Calculations on VTaC (P3m1) with r2SCAN yield a states at Fermi level with spin-orbit coupling of 0.28 per eV per atom and a cohesive energy with spin-orbit coupling of 7.17 eV/atom.
Calculations on the 155Gd Mössbauer spectrum of GdGaGe2O7 (P21/c) with r2SCAN yield an isomer shift against a source in SmPd3 (Gd) of 0.58 mm/s, a quadrupole coupling (Gd) of 2.73 mm/s, a field gradient Vzz (Gd) of 6.20 ×10²¹ V/m² and a field gradient's asymmetry (Gd) of 0.44.
Calculations on TbPdGa (Pnma) with r2SCAN yield a states at the Fermi level per eV per atom of its element (Tb 5d) of 0.62, a states at the Fermi level per eV per atom of its element (Pd 4d) of 0.18, a states at the Fermi level per eV per atom of its element (Ga 4s) of 0.042 and a states at the Fermi level per eV per atom of its element (Ga 4p) of 0.66.
With r2SCAN+rVV10, we obtain for Fr3As2Br9 (P-3m1) a mean Bader charge (Fr) of 0.86 e, a mean Bader charge (As) of 1.05 e and a mean Bader charge (Br) of -0.52 e.
With r2SCAN, we obtain for IrMnCrTi (F-43m) a states at the Fermi level per eV per atom of its element (Ti 3d) of 0.036, a states at the Fermi level per eV per atom of its element (Cr 3d) of 0.006, a states at the Fermi level per eV per atom of its element (Mn 3d) of 0.030 and a states at the Fermi level per eV per atom of its element (Ir 5d) of 0.003.
Calculations on GdCaO<sub>2</sub> (R-3m) with r2SCAN yield a mean Bader charge (Ca) of 1.45 e, a mean Bader charge (Gd) of 1.60 e and a mean Bader charge (O) of -1.52 e.
Calculations on ZnCa<sub>2</sub>Ge (P2<sub>1</sub>/m) with r2SCAN yield a states at the Fermi level per eV per atom of its element (Ca 3d) of 0.066, a states at the Fermi level per eV per atom of its element (Zn 3d) of 0.001, a states at the Fermi level per eV per atom of its element (Ge 4s) of 0.002 and a states at the Fermi level per eV per atom of its element (Ge 4p) of 0.076.
With r2SCAN, we obtain for Ti2V2In (I4/mmm) a states at the Fermi level per eV per atom of its element (Ti 3d) of 1.08, a states at the Fermi level per eV per atom of its element (V 3d) of 0.84, a states at the Fermi level per eV per atom of its element (In 5s) of 0.011 and a states at the Fermi level per eV per atom of its element (In 5p) of 0.19.
Calculations on MnBa<sub>2</sub>SbO<sub>6</sub> (I4/mmm) with r2SCAN+U yield a gap slope with pressure of -55.6 meV/GPa, a calculated gap slope with log volume of 7.13 eV, a calculated least direct gap slope with log volume of 5.74 eV, a log moment slope with log volume of 0.18 and a hydrostatic bulk modulus of 128 GPa.
Calculations on Nb<sub>2</sub>YbLiO<sub>6</sub>F (I-4m2) with r2SCAN yield a permittivity at 633 nm (ε1) of 3.4 and a permittivity at 633 nm (ε2) of 0.39.
With r2SCAN+rVV10, we obtain for AlFrPo<sub>2</sub> (C2/c) a mean Bader basin volume (Fr) of 46.6 Å³, a mean Bader basin volume (Al) of 10.1 Å³ and a mean Bader basin volume (Po) of 58.0 Å³.
Calculations on Bi<sub>2</sub>Pd<sub>7</sub>MnAs<sub>2</sub> (I4/mmm) with r2SCAN yield a nearest neighbours (Pd–As) of 2.44 Å, a nearest neighbours (Mn–Pd) of 2.79 Å, a nearest neighbours (Pd–Pd) of 2.79 Å and a nearest neighbours (Pd–Bi) of 2.82 Å.
With r2SCAN, we obtain for BaSr3O4 (Cmmm) an elastic constant (C11) of 157 GPa, an elastic constant (C12) of 49.3 GPa, an elastic constant (C13) of 59.0 GPa, an elastic constant (C22) of 166 GPa, an elastic constant (C23) of 48.8 GPa and an elastic constant (C33) of 155 GPa.
With r2SCAN+rVV10, we obtain for the Mössbauer signal from 121Sb nuclei in Sr<sub>3</sub>Na<sub>3</sub>Sb<sub>2</sub>As (P-62m) an isomer shift against InSb (Sb) of 1.52 mm/s, a quadrupole coupling (Sb) of 1.13 mm/s, a field gradient Vzz (Sb) of -2.57 ×10²¹ V/m² and a field gradient's asymmetry (Sb) of 0.00.
In experiments on CrSr2SbO6 (P-1), the ordered moment is 2.368 μB (for Cr, 2 K, neutron powder diffraction). Calculations on CrSr<sub>2</sub>SbO<sub>6</sub> (P2<sub>1</sub>/c) with HSE06 yield a sizes of the largest moments within atomic spheres (Cr) of 2.46 μB.
With r2SCAN+rVV10, we obtain for ZrLa<sub>3</sub>Cs<sub>3</sub>Se<sub>8</sub> (R-3m) a mean electron mass of 0.74 m_e.
Calculations on C<sub>15</sub>H<sub>9</sub>BrN<sub>2</sub>O<sub>3</sub>S (P-1) with r2SCAN+rVV10 yield a distance to the next valence band of 0.19 eV.
Calculations on ZnMgTe<sub>2</sub> (I-42d) with r2SCAN+rVV10 yield a mean Bader basin volume (Mg) of 7.6 Å³, a mean Bader basin volume (Zn) of 17.0 Å³ and a mean Bader basin volume (Te) of 49.1 Å³.
Calculations on TcBa<sub>2</sub>KO<sub>6</sub> (P2<sub>1</sub>/c) with r2SCAN yield an electron mass (at 2° from the normal to the bc plane) of 1.4 m_e, an electron mass (along b) of 1.4 m_e and an electron mass (at 2° from c) of 2.0 m_e.
Calculations on Ti<sub>4</sub>NiS<sub>8</sub> (R-3m) with r2SCAN yield a mean Bader charge (Ni) of 0.89 e, a mean Bader charge (Ti) of 1.80 e and a mean Bader charge (S) of -1.01 e.
Calculations on Al<sub>4</sub>NiSr (Pmma) with r2SCAN (remark: metallic, and in good metals electrons carry most of the heat) yield an electronic thermal conductivity by Wiedemann Franz at 300 K (PBEsol) of 27 W/(m K), a bulk over shear modulus of 1.18, a longitudinal sound speed of 5.82 km/s, a transverse sound speed of 3.67 km/s, a mean sound speed of 4.04 km/s, a Debye temperature of 450 K and a minimum lattice thermal conductivity of 1.0 W/(m K).
Calculations on GaLaSe<sub>2</sub> (Cm) with HSE06 yield a calculated least direct gap of 1.50 eV and a calculated band gap with spin-orbit coupling of 0.95 eV.
With r2SCAN, we obtain for Mo<sub>2</sub>W<sub>2</sub>Nb<sub>3</sub> (P-1) a states at the Fermi level of 0.51 per eV per atom.
With r2SCAN, we obtain for Al<sub>13</sub>La<sub>4</sub> (C2/m) an interband ε2 (3 eV) of 15 and an interband ε2 (5 eV) of 7.1.